Simulation summary

r²SCAN+rVV10 predicts that orthorhombic Al2TeS2 [Cmc2_1, No. 36] has a theoretical band gap of 2.65 eV.
DD-r²SCANH with spin-orbit coupling predicts that monoclinic CdLiRbO2 [C2/m, No. 12] has a theoretical band gap of 3.85 eV.
HSE gives AlNbN2 [P63/mmc] a theoretical band gap of 1.48 eV.
Experiment gives Sr3SiO (Pnma) a band gap of 0.84 eV (powder, diffuse reflectance). HSE predicts that orthorhombic Sr3SiO [C222_1, No. 20] has a theoretical band gap of 0.97 eV.
HSE gives tetragonal ordered BaHf0.875Ti0.125O3 [P4mm, No. 99] a theoretical band gap of 4.61 eV.
r²SCAN+rVV10 predicts that tetragonal Ga4SiS4 [I-4, No. 82] has a theoretical band gap of 2.62 eV.
Experimentally, ThSe (Fm-3m) has a band gap of 0 eV (a metal, no gap). r²SCAN+rVV10 predicts that ThSe [Pm-3m] has a theoretical band gap of 0.00 eV.
Measurements on SbTeI (phase not stated) find an optical gap of 1.28 eV (in the basal plane, light polarised E perpendicular to c). HSE06+D3 predicts that SbTeI [R3m] has a theoretical band gap of 1.05 eV.